Computed values

crystal, space group, system, expt., functional, remark, result
AlY3Mg2, "P-3m1, #164", "Cd_Mg center, 1 of 12 replaced", -, r2SCAN, -, density of states within about 0.4 eV of the Fermi level 0.778 states/eV per atom
AlRuCrHf, "F-43m, #216", "V_Al[0] center, 32-atom host supercell", -, PBEsol+DMFT, -, largest lasting moment of a d shell in the paramagnet 3.282 μB; largest instantaneous moment of a d shell 3.545 μB
Ni13Al3, Amm2, "Pb substituting for Al (next to 2 Al and 10 Ni), 1 in 6", -, PBEsol, -, lattice constant a 5.101 Å; lattice constant b 8.082 Å; lattice constant c 8.652 Å; mean distance from the doped site to its 12 nearest neighbours 2.619 Å; change in volume per atom 2.865 %
corundum-type V2O3, R-3c, -, ordered moment 1.2 μB (for V), HSEsol, -, density of states within about 0.4 eV of the Fermi level 0.007 states/eV per atom; largest spin moment on one atom 1.657 μB
Sr3Al2SnGe, Imm2, "neutral Ge-on-Al antisite (next to 1 Al and 2 Ge), 35-atom cell", -, r2SCAN, -, mean outward shift of the defect site's first shell of neighbours 0.032 Å; largest shift of a host atom 0.066 Å
PdAl, P213, "Cu substituting for Pd, 1 in 16", -, r2SCAN, doubtful, substitution energy 1.14 eV
wolframite-type NiMoO4, P2/c, "P substituting for Ni, 1 in 4", "undoped NiMoO4 (P2/c): band gap 1.7 eV (polycrystal, 295 K, optical reflectance edge)", r2SCAN, not the ground state; doubtful, calculated widest gap near the Fermi level 0.562 eV; calculated gap between filled and empty levels 0.416 eV
Ba2PoMnO6(1 1 0) slab, "Fm-3m, #225", t_film = 11.6 Å, -, r2SCAN, not the ground state, magnetic moment 0.30 μB per atom
NiY5Se4(1 0 0) slab, "I4/m, #87", t_film = 8.9 Å, -, r2SCAN, -, surface energy 1.07 J/m²
AlICl6, "P21, #4", "Br_Cl center (site 6 of 6), 1 of 24 replaced", -, HSE06+D3(BJ), -, calculated widest gap near the Fermi level 3.316 eV; calculated gap between filled and empty levels 3.316 eV
scheelite-type rubidium perrhenate(0 0 1) slab, -, t_film = 13.0 Å, -, BEEF-vdW, -, ionization energy 7.84 eV
Ga4PAs3, "P3m1, #156", "V_As[0] center (site 1 of 6), 48-atom host supercell", -, r²SCAN+D3(BJ)-ATM, "doubtful: the moment doesn't fit the electron count, so bands are partly filled on this k-mesh", net spin moment of the cell 0.875 μB; largest spin moment on one atom 0.107 μB
CuScLu2O6, "P-1, #2", -, -, PBEsol, -, electron effective mass 1.61 electron masses
ZnCd2MgSe4, "Pm, #6", -, -, HSEsol+SOC, -, calculated widest gap near the Fermi level 1.857 eV; calculated gap between filled and empty levels 1.857 eV
trinickel carbide (Ni3C), "P6322, #182", "(11-20)-oriented surface, t_film = 4.5 Å", -, r²SCAN+rVV10, -, density of states within about 0.2 eV of the Fermi level 0.766 states/eV per atom
CoRh2(10-10) slab, "P-3m1, #164", t_film = 9.1 Å, -, r²SCAN+rVV10, -, surface energy 2.80 J/m²
Mo2TaHfZr4C8, "C2/m, #12", -, -, r2SCAN, -, density 8.801 g/cm³; mean distance to the nearest neighbour 2.260 Å; lattice constant a 11.19 Å; lattice constant b 6.455 Å; lattice constant c 6.471 Å; β of the conventional cell 125.2 °
LaPtAs, P-6m2, "(11-20) surface, 4.3 Å film", -, PBEsol, -, density of states within about 0.2 eV of the Fermi level 0.632 states/eV per atom
SrHfP2, R3m, "(11-20) surface, 5.7 Å film", -, LDA, doubtful: it includes the strain energy of another functional's geometry, surface energy 1.37 J/m²
Ga3Ti7Hf3Sb3, "P-62m, #189", "Ge_Sb center, 1 of 6 replaced", -, r2SCAN, -, lattice constant a 7.923 Å; lattice constant c 5.341 Å; mean distance from the doped site to its 11 nearest neighbours 2.820 Å; change in volume per atom -1.176 %
ZnPt3Ti2(1 0 0) slab, "C2/m, #12", t_film = 12.3 Å, -, WC, -, magnetic moment 0.07 μB per atom
AlGa2Mg3(0 1 0) slab, "Ibam, #72", t_film = 14.2 Å, -, PBEsol, doubtful, work function 3.55 eV
Pt2Si3, "P63/mmc, #194", "Au_Si center (4-fold site), 1 of 18 replaced", -, r²SCAN+rVV10, -, substitution energy 1.04 eV
In3Ga2P4Sb, Cm, "(010) surface, 4.1 Å film", -, PBEsol, -, electron affinity 3.69 eV
YAgSe2, P-3m1, "(11-20) surface, 12.1 Å film", -, MACE-MPA-0+D3(BJ) (machine-learned potential), -, surface energy 0.92 J/m²
germanium(IV) sulfide (GeS2), "P42/nmc, #137", -, -, MVS, doubtful, extinction coefficient at 589 nm 0.000; extinction coefficient at 193 nm 2.249
Sn2CdBeAs4, "I-42m, #121", -, -, PBEsol+D3, doubtful: it includes the strain energy of another functional's geometry, formation energy -0.12 eV per atom
CuBa2O3, "Immm, #71", -, -, HISS, -, density of states within about 0.4 eV of the Fermi level 0.096 states/eV per atom
CrW5N6, "P3m1, #156", "V_W[0] center (site 5 of 5), 48-atom supercell, elemental reference states", -, LDA, doubtful: it includes the strain energy of another functional's geometry, formation energy 2.52 eV
Rh2ZnIn2, P4/mbm, "(100) surface, 13.0 Å film", -, r²SCAN+SOC, doubtful: it includes the strain energy of another functional's geometry, surface energy 1.76 J/m²
SnZnFeO4, "Imma, #74", "Fe_Sn[0] center, 28-atom host supercell", -, r2SCAN, -, mean outward shift of the defect site's first shell of neighbours 0.047 Å; largest shift of a host atom 0.149 Å
BaSrS12, C2, -, -, PBEsol, doubtful, electron effective mass 1.57 electron masses